Calculated properties

Li substituting for Zn (3-fold site) in Zn2SnGeO6 (R3) (25% Li) was studied in LDA, where its lattice constant a equals 5.100 Å, its lattice constant c equals 13.61 Å, its mean distance from the doped site to its 3 nearest neighbours equals 1.936 Å and its change in volume per atom equals -1.315 %. Within GGA-PBEsol, FeB-type TiSi (#62) is found to have a lattice constant a of 6.459 Å, a lattice constant b of 3.626 Å, a lattice constant c of 4.968 Å, a density of 4.336 g/cm³, a mean distance to the nearest neighbour of 2.470 Å and a shortest distance between two atoms of 2.394 Å. Experimentally, it has a = 6.55, b = 3.64, c = 4.99 Å (published cell of synthetic TiSi, on the paper's own axes) and a density of 4.24 g/cm³ (orthorhombic). Within GGA-PBEsol, Ga at the Si position (Ga_Si) (next to 1 Co, 3 Ni, 3 Si and 3 W) in WCo2Ni2Si7 (#160) (14.3% Ga doping) is found to have a lattice constant a of 3.827 Å, a lattice constant c of 37.54 Å, a mean distance from the doped site to its 10 nearest neighbours of 2.607 Å and a change in volume per atom of 0.951 %. Within GGA-PBEsol, ordered Mg0.2Zn0.8O (#82) is found to have a lattice constant a of 7.208 Å, a lattice constant c of 4.559 Å, a density of 5.129 g/cm³, a mean distance to the nearest neighbour of 1.970 Å and a mean distance from Mg to its 4 nearest neighbours of 1.967 Å. Ga5Al2Sb7 (Imm2) was studied in GGA-PBEsol, where its lattice constant a equals 4.338 Å, its lattice constant b equals 30.32 Å and its lattice constant c equals 6.115 Å. Within GGA-PBE, O at the N position (O_N) in a sheet of BN (substituted fraction x = 1/16) is found to have a lattice constant a of 2.514 Å, a height between the outermost atoms of 0.000 Å, a mean distance from the doped site to its 3 nearest neighbours of 1.498 Å and a change in area per atom of 0.121 %. Within GGA-PBE, a 2D sheet of TaSe2 is found to have a lattice constant a of 3.470 Å, a mean distance to the nearest neighbour of 2.614 Å, a height between the outermost atoms of 3.357 Å and a mean distance from Se to its 3 nearest neighbours of 2.614 Å. Within rVV10, Sn2S2SeTe (P1) is found to have a lattice constant a of 3.887 Å, a lattice constant b of 6.792 Å and a lattice constant c of 12.80 Å. S at the N position (S_N) (4-fold site) in AlB2N3 (#44) (substituted fraction x = 1/15) was studied in GGA-PBE, where its lattice constant a equals 2.759 Å, its lattice constant b equals 8.439 Å, its lattice constant c equals 3.971 Å, its mean distance from the doped site to its 2 nearest neighbours equals 1.879 Å and its change in volume per atom equals 4.622 %. Within GGA-PBE, Ba2SnTiO6 (#38) is found to have a lattice constant a of 8.116 Å, a lattice constant b of 5.864 Å and a lattice constant c of 5.902 Å. Within r²SCAN, TiMoAl4 (Amm2) is found to have a lattice constant a of 3.907 Å, a lattice constant b of 3.874 Å and a lattice constant c of 12.11 Å. Within GGA-PBE, Sc substituting for Ti in Ba2ZrTiO6 (Fm-3m) (1 in 4) is found to have a lattice constant a of 8.313 Å, a mean distance from the doped site to its 6 nearest neighbours of 2.103 Å and a change in volume per atom of 1.897 %. 211 MAX phase Ti2AlC was studied in GGA-PBE, where its lattice constant a equals 3.066 Å, its lattice constant c equals 13.74 Å, its density equals 3.999 g/cm³, its mean distance to the nearest neighbour equals 2.305 Å and its shortest distance between two atoms equals 2.108 Å. Experimentally, Ti2AlC (P63/mmc) has a = 3.04 Å (Cr2AlC type) and a density of 4.1 g/cm³ (211 MAX phase). Within LDA, K substituting for Ba in BaGe (Cmcm) (1 in 16) is found to have a lattice constant a of 4.944 Å, a lattice constant b of 11.80 Å, a lattice constant c of 4.162 Å, a mean distance from the doped site to its 15 nearest neighbours of 3.766 Å and a change in volume per atom of -0.122 %. Ga substituting for Si (site 3 of 3) in GeSi3C6 (Cm) (8.33% Ga) was studied in GGA-PBE, where its lattice constant a equals 16.56 Å, its lattice constant b equals 2.727 Å, its lattice constant c equals 4.521 Å, its mean distance from the doped site to its 2 nearest neighbours equals 2.123 Å and its change in volume per atom equals 0.367 %. KO4I (#88) was studied in GGA-PBE, where its lattice constant a equals 5.864 Å and its lattice constant c equals 12.97 Å. Measurements on it find a = 5.726, c = 12.607 Å (single crystal, 297 K, single-crystal X-ray diffraction). Within GGA-PBEsol, Zn substituting for Sn (site 2 of 2) in AgCu2Sn (Pmm2) (25% Zn) is found to have a lattice constant a of 4.448 Å, a lattice constant b of 5.578 Å, a lattice constant c of 4.791 Å, a mean distance from the doped site to its 12 nearest neighbours of 2.709 Å and a change in volume per atom of -3.468 %. Within LDA, Sb at the Ge position (Sb_Ge) in GeFe2O4 (#141) (substituted fraction x = 1/4) is found to have a lattice constant a of 5.896 Å, a lattice constant c of 8.374 Å, a mean distance from the doped site to its 4 nearest neighbours of 2.028 Å and a change in volume per atom of 3.310 %. Sb4SeTe5 (P-1) was studied in r²SCAN+D3(BJ), where its lattice constant a equals 4.235 Å, its lattice constant b equals 7.329 Å and its lattice constant c equals 10.54 Å. Within GGA-PBE, C at the B position (C_B) in BAs (#119) (6.25% C-doped, under -0.8% (001) epitaxial strain) is found to have a lattice constant a of 3.381 Å, a lattice constant c of 4.823 Å, a mean distance from the doped site to its 4 nearest neighbours of 2.074 Å and a change in volume per atom of -0.220 %. Within GGA-PBE, As at the Si position (As_Si) in Ge2Si (#11) (substituted fraction x = 1/8) is found to have a lattice constant a of 4.055 Å, a lattice constant b of 6.562 Å, a lattice constant c of 10.54 Å, a mean distance from the doped site to its 4 nearest neighbours of 2.515 Å and a change in volume per atom of 1.431 %. Ge at the Si position (Ge_Si) in willemite-II Si3N4 (substituted fraction x = 1/12) was studied in GGA-PBEsol, where its lattice constant a equals 6.486 Å, its mean distance from the doped site to its 4 nearest neighbours equals 1.842 Å and its change in volume per atom equals 1.356 %. Within GGA-PBE, a thin (001)-oriented layer of In (film thickness ~7 Å) is found to have a lattice constant a of 3.371 Å, a mean distance to the nearest neighbour of 3.346 Å and a height between the outermost atoms of 4.697 Å. O at the N position (O_N) (site 1 of 2) in gamma-Nb4N3 (16.7% O doping) was studied in GGA-PBEsol, where its lattice constant a equals 4.366 Å, its lattice constant c equals 8.573 Å, its mean distance from the doped site to its 6 nearest neighbours equals 2.228 Å and its change in volume per atom equals 0.264 %.